Within PET-MAD-S 1.6 (machine-learned potential), WO₃ [P4/nmm] is found to have an atomic volume of 13.9 A^3/atom. Experimentally, it has a volume of 13.83 Å³/atom (diffraction).
K2CdSiTe4 [I-42m] was studied in PBEsol, where its atomic volume equals 31.9 A^3/atom.
Within WC, half-Heusler AuCaBi is found to have an atomic volume of 26.8 A^3/atom. In experiments on it, the volume is 26.80 Å³/atom (diffraction).
Within PBEsol, ordered In₀.₂₅Ga₀.₂₅Al₀.₅Sb₀.₂₅As₀.₇₅ [Cm] is found to have an atomic volume of 25.5 A^3/atom.
Within LDA, TiNi₃Cu₂ [P4/mmm] is found to have an atomic volume of 11.1 A^3/atom.
SrTe [P6₃/mmc] (ε_[112̄0] = -2.4%, uniaxial) was studied in PET-MAD-S 1.6 (machine-learned potential), where its atomic volume equals 37.5 A^3/atom.
Within PBEsol, 2H-AlP (at 1 GPa) is found to have an atomic volume of 20.2 A^3/atom.
Within r2SCAN, CrGaNb2O8 [C2/m] is found to have an atomic volume of 12.5 A^3/atom.
Within r2SCAN, Bi₂MoO₆ [I4̄2m] is found to have an atomic volume of 15.6 A^3/atom. In the lab, Bi2MoO6 (Pca21) shows a volume of 13.59 Å³/atom (diffraction).
Within PBEsol, Ba₂IrNiO₆ [Fm3̄m] is found to have an atomic volume of 12.6 A^3/atom.
Within PBEsol, HgZnSe2 [Pmn21] is found to have an atomic volume of 25.3 A^3/atom.
In₆NP₄As [P3m1] (at 1 GPa) was studied in PET-OMat-S (machine-learned potential), where its atomic volume equals 24.8 A^3/atom.
Sr₃In₂As₄ [C2/m] was studied in r2SCAN+D3(BJ), where its atomic volume equals 29.6 A^3/atom.
Re2SSe3 [P-3m1] was studied in rVV10, where its atomic volume equals 20.1 A^3/atom.
In₂Al₄P₃Sb₃ [P3m1] (biaxial ε∥ = -1%, (112̄0) plane) was studied in HSE06, where its atomic volume equals 26.1 A^3/atom.
Sr₂CuAuO₄ [P4/mmm] was studied in r2SCAN, where its atomic volume equals 15.1 A^3/atom.
Within HSE06, La₄Zn [I4/mmm] is found to have an atomic volume of 34.1 A^3/atom.
Within WC, CrN [P6̄m2] is found to have an atomic volume of 7.9 A^3/atom. Experimentally, CrN (Fm-3m) has a volume of 8.92 Å³/atom (diffraction).
Within PBEsol, Ir₄Co [I4/m] is found to have an atomic volume of 13.4 A^3/atom.
Within PBEsol, Cs2AgInCl6 double perovskite [Fm-3m] is found to have an atomic volume of 28.0 A^3/atom. Measurements on Cs2AgInCl6 (Fm-3m) find a volume of 28.68 Å³/atom (213 K, diffraction).
AlTe [R3̄m] (biaxial ε∥ = +1.5%, (0001) plane) was studied in PBEsol+D3, where its atomic volume equals 30.5 A^3/atom.
Within Tersoff (force field), 2H-SiC (biaxial ε∥ = +2.4%, (112̄0) plane) is found to have an atomic volume of 10.2 A^3/atom. When unstrained SiC (P63mc) is measured, the volume is 10.34 Å³/atom (diffraction).
Within PET-OMAD-S (machine-learned potential), PbGe3Si [Imm2] is found to have an atomic volume of 25.4 A^3/atom.
Within SevenNet-0 (machine-learned potential), InZrF₅ [Imm2] (remark: doubtful) is found to have an atomic volume of 22.4 A^3/atom.
Within PBEsol, ordered K₂PdTe₁.₅Se₀.₅ [Cm] is found to have an atomic volume of 30.4 A^3/atom.
CoIr₃Ni [Cm] was studied in r2SCAN, where its atomic volume equals 12.9 A^3/atom.
PdAgO₂ [Pmna] was studied in MACE-MPA-0 (machine-learned potential), where its atomic volume equals 14.0 A^3/atom.
CuAuIn4 [P4/mmm] was studied in PET-OMat-S (machine-learned potential), where its atomic volume equals 23.2 A^3/atom.
Ir₂Pd₃ [C2/m] was studied in PBEsol, where its atomic volume equals 14.3 A^3/atom.
Within r2SCAN+rVV10, Ba₃La₄O₉ [R3̄] is found to have an atomic volume of 19.7 A^3/atom.
Within r2SCAN, LaAu₄In [F4̄3m] is found to have an atomic volume of 21.2 A^3/atom.
FeCo₃ [R3̄m] was studied in SevenNet-l3i5 (machine-learned potential), where its atomic volume equals 10.4 A^3/atom.